r2SCAN predicts that AlB2-type ZrB2 (uniaxially strained by -1% along [1-100]) has a mean density of states in a window of roughly ±0.2 eV centred on E_F of 0.102 states/eV per atom, a strain energy per atom of 1.757 meV atom⁻¹ and a σ (uniaxial, tension positive) of -5.590 GPa.
TM predicts that Pt3Cu2 intermetallic (#166) (remark: doubtful: the cell isn't fully relaxed) has a volume per atom of 13.8 Å3/atom.
PBEsol predicts that ScInTa2O8 (P2) has a calculated energy gap of 3.58 eV.
PBE+U gives Ba2SrV3O9 (P1) a magnetic moment of 0.20 μB per atom.
optB86b-vdW predicts that VAs (I41md) has a single-crystal elastic constant C44 of 96.70 GPa, an isotropic Poisson ratio (VRH) of 0.256, a longitudinal wave velocity of the polycrystalline aggregate of 6.290 km s⁻¹, a transverse sound velocity v_t of the polycrystalline aggregate of 3.600 km s⁻¹ and a Debye temperature from elastic constants of 482.9 K.
PBEsol predicts that Mn2CoPd6 intermetallic (#69) has a magnetic moment of 1.20 μB per atom.
PBEsol gives Ti3Ni3Ge2Si (#44) (same cell size and shape as Ti3Pt3Ge2Si) a calculated smallest valence-to-conduction band gap at the same k-point of 0.699 eV.
r2SCAN gives NbSnTeS2Se (#8) (remark: doubtful: it includes the strain energy of another functional's geometry) an E_f of -0.61 eV per atom.
PBEsol predicts that HfGeO4 (#119) has an ε_s of 12.6.
r2SCAN+rVV10 gives tin sulfide (Sn5S6) (#166) a volume per atom of 23.8 Å3/atom.
TM gives Co3Pd5 intermetallic (#123) ((001) in-plane biaxial strain of +3%, no out-of-plane cell relaxation) a mean density of states in a window of roughly ±0.2 eV centred on E_F of 0.930 states/eV per atom, a spin polarization P close to the Fermi level of -68.04 % and a maximum site-projected spin moment of 2.088 μB.
TM predicts that ZrNiPdSi2 (I-4m2) has a mean density of states in a window of roughly ±0.2 eV centred on E_F of 0.614 states/eV per atom.
PET-OMat-S (machine-learned potential) gives Sm4SbSe3 (#139) a volume per atom of 27.3 Å3/atom.
PBEsol predicts that uranium vanadium oxide (UV2O6) (#12) has a maximum site-projected spin moment of 1.362 μB.
r2SCAN predicts that cobalt boride (CoB) (#62) has a cell parameter a of 5.116 angstrom, a unit cell dimension b of 3.044 angstrom, a lattice parameter c of 3.886 angstrom, a mass per unit volume of 7.654 g cm⁻³, a mean nearest-neighbour distance of 1.951 angstrom and a shortest Co–neighbor distance in the first coordination shell of 2.066 angstrom. When it is measured, a = 5.25, b = 3.042, c = 3.956 Å (powder X-ray diffraction, on the paper's own axes) and the density is 7.25 g/cm³ (single crystal, 291 K, specific gravity).
OFR2 predicts that Pt2ZnSn4 intermetallic (#166) (same cell size and shape as Pt2AuSn4) has a mean density of states in a window of roughly ±0.2 eV centred on E_F of 0.342 states/eV per atom.
r2SCAN gives Ga2STe2 (#44) ((100) in-plane biaxial strain of -0.75%) (remark: doubtful: two programs disagree under PBEsol) a harmonic mean of the directional hole effective masses of 0.381 m_e.
r2SCAN+D3(BJ) gives NbMo2Se4Te2 (#156) a magnetic moment of 0.10 μB per atom.
r2SCAN-L predicts that Hf3Mn3Ru4Ir2 intermetallic (#123) has a mean density of states in a window of roughly ±0.4 eV centred on E_F of 0.549 states/eV per atom, a spin polarization P close to the Fermi level of 64.45 % and a maximum site-projected spin moment of 3.657 μB.
PET-OMat-S (machine-learned potential) gives yttrium zinc oxide (YZn2O6) (#162) (remark: doubtful: it relaxed to a cell whose proportions differ from the given one's by over 8%) a single-crystal elastic constant C11 of 81.95 GPa, a single-crystal elastic constant C12 of 145.6 GPa, a single-crystal elastic constant C13 of 70.91 GPa, a single-crystal elastic constant C33 of 84.21 GPa and a single-crystal elastic constant C44 of 42.32 GPa.
PET-MAD-S 1.6 (machine-learned potential) predicts that GaTlF6 (R-3) has an E_f of -2.46 eV per atom.
r2SCAN predicts that delafossite PdCoO2 has a cell parameter a of 2.830 angstrom, a lattice parameter c of 17.77 angstrom, a mass per unit volume of 7.980 g cm⁻³ and a mean nearest-neighbour distance of 1.922 angstrom. In the lab, it shows a = 2.83, c = 17.745 Å (3R delafossite, powder X-ray diffraction).
PBEsol predicts that PbPdPt2O6 (Cmmm) has a modulus of rigidity (Hill average) of 54.65 GPa, a Young's modulus (Voigt–Reuss–Hill average) of 149.9 GPa, an isotropic Poisson ratio (VRH) of 0.372, a longitudinal wave velocity of the polycrystalline aggregate of 4.993 km s⁻¹, a transverse sound velocity v_t of the polycrystalline aggregate of 2.256 km s⁻¹ and a Debye temperature from elastic constants of 327.5 K.
r2SCAN gives Al4Te3O3 (#8) a conduction-band effective mass of 0.34 m_e.
PBEsol predicts that coesite (SiO2) (#15) ((100) in-plane biaxial strain of -2%) has a volume per atom of 11.3 Å3/atom. As measured, unstrained SiO2 (C2/c) has a volume of 12.71 Å³/atom (diffraction).
PBEsol gives CdPbSSe (R3m) (on the lattice of MgPbSSe) (remark: doubtful) an ε_s of 47.4.
MS0 predicts that TiWNi2Si2 (P21/m) (remark: doubtful: it includes the strain energy of another functional's geometry) has an E_f of -0.52 eV per atom.
HSE06 gives Be2Cd2Se3Te (C2) a calculated energy gap of 2.45 eV.
rVV10 gives C6H6N2O5 (P21/c) (remark: doubtful) a conduction-band effective mass of 7.85 m_e.
HSE06 gives GdCu2 (Imma) a mean density of states in a window of roughly ±0.2 eV centred on E_F of 0.525 states/eV per atom, a spin polarization P close to the Fermi level of 4.56 % and a maximum site-projected spin moment of 7.198 μB.
LDA gives AgCu4Sn intermetallic (#216) a volume per atom of 13.4 Å3/atom.
HSE06+D3 predicts that Al2NAs (#51) has a volume per atom of 15.1 Å3/atom.